Task: estimate the PBE0 result for HfZrGe2O8 [Cmm2].
Answer: calculated band gap 4.75 eV

Task: estimate the PBE+D3(BJ) result for indium monotelluride [P63/mmc, #194] (at the lattice parameters of InSe) (remark: without LO-TO splitting).
Answer: highest zone-center phonon frequency 238 cm-1

Task: estimate the DFT-r2SCAN result for rhombohedral Sb [R-3m] (+1% uniaxial strain along [11-20]).
Answer: energy relative to the unstrained cell 0.626 meV/atom and uniaxial stress, positive in tension 0.613 GPa

Q: What does DFT-PBEsol give for MnS [Cmc21] (-0.75% uniaxial strain along [100])?
A: The net magnetic moment is 0.00 μB/atom.

Task: estimate the DFT-PBEsol result for RuMo3Si8 (ruthenium molybdenum silicide) [Cmmm, #65] (-1% [010] uniaxial strain).
Answer: lattice constant a 6.857 Å, lattice constant b 14.66 Å, lattice constant c 3.548 Å, density 5.714 g/cm³, mean distance to the nearest neighbour 2.482 Å and shortest distance from Si to its first shell of neighbours 2.460 Å

Q: What does PET-OMat-S (machine-learned potential) give for AlB4InN6 [P3m1, #156]?
A: The shear modulus (Hill average) is 176.3 GPa, the Young's modulus (Hill average) is 425.3 GPa, the elastic constant C11 is 425.7 GPa, the elastic constant C12 is 119.6 GPa, the elastic constant C13 is 111.9 GPa and the elastic constant C33 is 671.9 GPa.

Task: estimate the MACE-MPA-0 (machine-learned potential) result for CN2V3 [R32, #155].
Answer: bulk modulus 329 GPa

Q: What does MACE-MPA-0 (machine-learned potential) give for HfO8Si2Zr [Amm2, #38]?
A: The formation energy is -2.78 eV/atom.

Q: What does vdW-DF-cx give for Ga3InSe2Te2 [P3m1, #156]?
A: The elastic constant C33 is 30.62 GPa and the elastic constant C44 is 7.21 GPa.

Q: What does DFT-PBE give for HgLi2O6Si2 [R-3, #148] (remark: doubtful)?
A: The hole mass (harmonic mean over directions) is 2.718 m_e.

Task: estimate the vdW-DF-cx result for SbB5P6 [Amm2].
Answer: density of states within about 0.4 eV of the Fermi level 0.279 states/eV per atom

Q: What does PBE+D3 give for La2LuAlO6 (lanthanum lutetium aluminum oxide) [C2/m, #12]?
A: The formation energy is -3.37 eV/atom.

Task: estimate the DFT-PBEsol result for ordered CdS0.1Se0.9 [Cm, #8] (strained +4.5% in shear between [010] and [100]).
Answer: mean electron effective mass 0.05 m_e

Measurements on Al0.5Ga1.5O3 (alloy, monoclinic beta, C2/m) find a band gap of 5.15 eV (film, XPS energy loss onset).
Task: estimate the mBJ result for Ga3AlO6 [R3].
Answer: calculated band gap 5.35 eV

Q: What does r2SCAN+SOC give for a freestanding sheet of ordered W0.5Mo0.5Se2?
A: The electron affinity is 3.89 eV.

Task: estimate the DFT-PBE result for ordered Zr0.25Ti0.75O2 [Cm, #8] (under biaxial strain of -1% in the (100) plane).
Answer: energy relative to the unstrained cell 2.308 meV/atom and mean in-plane stress, positive in tension -2.641 GPa

Q: What does DFT-PBE give for GaAl4P5 [Imm2] (+0.5% uniaxial strain along [010])?
A: The volume is 20.9 Å³/atom.

Q: What does DFT-PBEsol give for CdZnAl4O8 (cadmium zinc aluminum oxide) [Cm, #8]?
A: The volume is 10.3 Å³/atom.

Task: estimate the DFT-PBEsol result for RhCd2 [P4/mmm] (+1.6% biaxial strain in the (001) plane).
Answer: density of states within about 0.2 eV of the Fermi level 0.403 states/eV per atom, mean Fermi velocity 6.876 10⁵ m/s, energy relative to the unstrained cell 4.175 meV/atom and mean in-plane stress, positive in tension 2.280 GPa

Q: What does B3LYP give for SnSiO3 [Amm2]?
A: The calculated band gap is 2.53 eV.

Q: What does PBE+D3(BJ) give for CdSnMgO3 (cadmium tin magnesium oxide) [P4mm, #99]?
A: The density is 5.945 g/cm³, the mean distance to the nearest neighbour is 2.126 Å, the lattice constant a is 3.964 Å, the lattice constant c is 10.79 Å and the mean distance from the Mg site to its 4 nearest neighbours is 1.995 Å.

Q: What does DFT-PBE give for ordered AlP0.5As0.5 [R3m, #160] (under biaxial strain of -2.4% in the (0001) plane) (remark: without LO-TO splitting)?
A: The highest zone-center phonon frequency is 428 cm-1.

Task: estimate the DFT-PBEsol result for Ge3Si2Sn [P3m1, #156].
Answer: lattice constant a 4.049 Å, lattice constant c 9.956 Å, density 4.615 g/cm³, mean distance to the nearest neighbour 2.431 Å, shortest distance from Ge to its first shell of neighbours 2.383 Å and longest distance from Ge to its first shell of neighbours 2.640 Å

Q: What does SevenNet-l3i5 (machine-learned potential) give for Al2CHf4N [P-3m1, #164]?
A: The bulk modulus is 141 GPa.

Task: estimate the CHGNet 0.3.0 (machine-learned potential) result for VWO5 (vanadium tungsten oxide) [Pmn21, #31] (remark: without LO-TO splitting).
Answer: highest zone-center phonon frequency 698 cm-1

Q: What does DFT-PBEsol give for In3GaO6 [R3] (remark: doubtful)?
A: The hole mass (harmonic mean over directions) is 1.643 m_e.

Task: estimate the DFT-r2SCAN result for TaPt2Si3 [Pmc21].
Answer: formation energy -0.63 eV/atom

Q: What does DFT-PBE give for monoclinic HfO2 [P21/c] (at 9 GPa)?
A: The mean electron effective mass is 1.32 m_e.

Q: What does WC give for FePt3Co2 [Pmmm] (remark: doubtful: the average over energy may be far from the value at the Fermi level itself, and can even change the other way)?
A: The density of states within about 0.4 eV of the Fermi level is 1.071 states/eV per atom and the spin polarisation near the Fermi level is -57.98 %.

Task: estimate the Stillinger-Weber (force field) result for HgSSeZn [R3m, #160] (at a pressure of 1 GPa) (remark: without LO-TO splitting).
Answer: highest zone-center phonon frequency 432 cm-1

Q: What does DFT-PBEsol give for Sr3ZrSn2O9 [Cmmm] (+2% biaxial strain in the (010) plane) (remark: doubtful)?
A: The hole mass (harmonic mean over directions) is 1.177 m_e and the energy relative to the unstrained cell is 9.413 meV/atom.

Task: estimate the DFT-PBE result for ordered Sc0.5Ga0.5N [P3m1, #156] (under biaxial strain of +3% in the (11-20) plane).
Answer: mean electron effective mass 0.20 m_e